NbW in Pm-3m, at 12 GPa by LDA (VWN) (remark: doubtful: the k-mesh, or the interpolation on it, may be too coarse) → mean density of states in a window of roughly ±0.2 eV centred on E$_{F}$ 0.545 states/eV per atom
K$_{2}$AuPCl$_{6}$ in Fm-3m by DFT-PBEsol → mean density of states in a window of roughly ±0.2 eV centred on E$_{F}$ 0.111 states/eV per atom
Sc$_{4}$YN$_{5}$ in I4/mmm, +1% uniaxial strain along [001], other dimensions held by DFT-PBEsol → mean density of states in a window of roughly ±0.2 eV centred on E$_{F}$ 0.029 states/eV per atom, energy relative to the unstrained structure 1.326 meV/atom, σ (uniaxial, tension positive) 3.786 GPa
TiTaN2 in P4/mmm by WC → mean density of states in a window of roughly ±0.2 eV centred on E$_{F}$ 0.445 states/eV per atom
Ag$_{4}$In in Ccce by DFT-PBE → mean density of states in a window of roughly ±0.2 eV centred on E$_{F}$ 0.278 states/eV per atom
BiNiO$_{3}$ in R3c by DFT-r2SCAN → mean density of states in a window of roughly ±0.2 eV centred on E$_{F}$ 0.406 states/eV per atom
AuCuSn$_{2}$ in Imm2 by DFT-PBE → mean density of states in a window of roughly ±0.2 eV centred on E$_{F}$ 0.339 states/eV per atom
PbHgF$_{3}$ in R3c by DFT-PBEsol → mean density of states in a window of roughly ±0.2 eV centred on E$_{F}$ 0.553 states/eV per atom
Hf$_{2}$TaNbC$_{4}$ in C2/m by DFT-r2SCAN → mean density of states in a window of roughly ±0.2 eV centred on E$_{F}$ 0.283 states/eV per atom
LaNiAsO in P4/nmm, at 4 GPa by DFT-PBEsol → mean density of states in a window of roughly ±0.2 eV centred on E$_{F}$ 0.412 states/eV per atom
RuOCl$_{2}$, isolated sheet, -1% biaxial strain in its plane by DFT-PBEsol → mean density of states in a window of roughly ±0.2 eV centred on E$_{F}$ 0.240 states/eV per atom
MoAl in Cmmm by RPBE → mean density of states in a window of roughly ±0.2 eV centred on E$_{F}$ 0.597 states/eV per atom, mean Fermi speed 6.313 10⁵ m/s
TaSi4C5 in P3m1, -1.5% biaxial strain in the (0001) plane by rev-vdW-DF2 → mean density of states in a window of roughly ±0.2 eV centred on E$_{F}$ 0.308 states/eV per atom
Au$_{2}$In$_{3}$Sn in R3m, +1.5% uniaxial strain along [1-100] by PBE+D3(BJ) → mean density of states in a window of roughly ±0.2 eV centred on E$_{F}$ 0.355 states/eV per atom
MnO in P42/mmc by PBE+U (remark: not the ground state) → mean density of states in a window of roughly ±0.2 eV centred on E$_{F}$ 0.211 states/eV per atom, mean Fermi speed 2.885 10⁵ m/s, spin polarisation of the electronic states near the Fermi level 52.65 %, maximum atom-resolved spin moment 4.559 μ_B; vs observed: MnO (Fm-3m): ordered moment 4.892 μB (for Mn, bulk)
Ag2CoAl in P3m1, at 2.5 GPa by DFT (LDA) → mean density of states in a window of roughly ±0.2 eV centred on E$_{F}$ 0.702 states/eV per atom, mean Fermi speed 3.669 10⁵ m/s, spin polarisation of the electronic states near the Fermi level -38.64 %, maximum atom-resolved spin moment 1.048 μ_B
SnHgSeTe in Pmm2 by rSCAN → mean density of states in a window of roughly ±0.2 eV centred on E$_{F}$ 0.184 states/eV per atom, mean Fermi speed 7.147 10⁵ m/s
BaTaS$_{3}$ in P6$_{3}$/mmc by DFT-PBE → mean density of states in a window of roughly ±0.2 eV centred on E$_{F}$ 0.269 states/eV per atom
NbReS$_{4}$ in P-6m2, at 0.5 GPa by DFT-PBE → mean density of states in a window of roughly ±0.2 eV centred on E$_{F}$ 0.729 states/eV per atom
MoRhIr2 in P3m1, on the lattice of MoRhCo2 by DFT-PBEsol → mean density of states in a window of roughly ±0.2 eV centred on E$_{F}$ 0.728 states/eV per atom, mean Fermi speed 5.351 10⁵ m/s, Drude plasma energy ħω_p averaged over directions 7.152 eV, Drude ħω_p (ab-plane component) 7.810 eV, c-axis Drude plasma frequency 5.611 eV, mean ρ$_{0}$ × λ over crystal directions 6.114 10⁻¹⁶ Ω m²
Heusler LiAg$_{2}$In by DFT-r2SCAN → mean density of states in a window of roughly ±0.2 eV centred on E$_{F}$ 0.265 states/eV per atom, mean Fermi speed 13.02 10⁵ m/s
Janus PtSSe in P3m1, +0.8% biaxial strain in the (0001) plane by DFT (LDA) (remark: doubtful) → mean density of states in a window of roughly ±0.2 eV centred on E$_{F}$ 0.157 states/eV per atom
bcc Ti by DFT (LDA) → mean density of states in a window of roughly ±0.2 eV centred on E$_{F}$ 2.019 states/eV per atom, mean Fermi speed 3.296 10⁵ m/s
TaW$_{2}$N$_{3}$ in I4/mmm, on the lattice of TaNb2N3 by DFT-PBEsol → mean density of states in a window of roughly ±0.2 eV centred on E$_{F}$ 0.556 states/eV per atom
CuSn$_{4}$ in Ccce by DFT-PBEsol → mean density of states in a window of roughly ±0.2 eV centred on E$_{F}$ 0.466 states/eV per atom
MoSb in P6$_{3}$/mmc by DFT (LDA) → mean density of states in a window of roughly ±0.2 eV centred on E$_{F}$ 0.613 states/eV per atom
TaNbNi2Al4 in Cm, at 5 GPa by WC → mean density of states in a window of roughly ±0.2 eV centred on E$_{F}$ 0.749 states/eV per atom
SrHfZn$_{2}$Sb$_{4}$ in P4mm, at 2 GPa by DFT-PBE → mean density of states in a window of roughly ±0.2 eV centred on E$_{F}$ 0.469 states/eV per atom
PtAuCuAl in Pmmm, at 9 GPa by DFT-PBE → mean density of states in a window of roughly ±0.2 eV centred on E$_{F}$ 0.347 states/eV per atom
B1 HfN by DFT (LDA) → mean density of states in a window of roughly ±0.2 eV centred on E$_{F}$ 0.296 states/eV per atom, mean Fermi speed 11.13 10⁵ m/s, VRH shear modulus G 178.3 GPa, Young's modulus (Voigt–Reuss–Hill average) 447.3 GPa, second-order elastic constant C$_{11}$ 680.3 GPa, second-order elastic constant C$_{12}$ 114.7 GPa; vs observed: shear modulus 202 GPa (cubic), Young's modulus 530 GPa (fcc), C11 679 GPa (rock salt), C12 119 GPa (295 K, neutron scattering)
RuNiAl$_{2}$ in P4/mmm by DFT-PBEsol → mean density of states in a window of roughly ±0.2 eV centred on E$_{F}$ 0.346 states/eV per atom, mean Fermi speed 5.357 10⁵ m/s
Sr2SnPbO6 in P4mm by DFT-PBEsol (remark: doubtful) → mean density of states in a window of roughly ±0.2 eV centred on E$_{F}$ 0.020 states/eV per atom